DFT results

* wurtzite InSb: MACE-MPA-0 (machine-learned potential) volume 36.1 Å³ per atom; vs experiment: InSb (F-43m): volume = 34.12 Å³/atom (diffraction)
* FeMnP2 (Cc): PET-OMat-S (machine-learned potential) heat of formation -0.64 eV/atom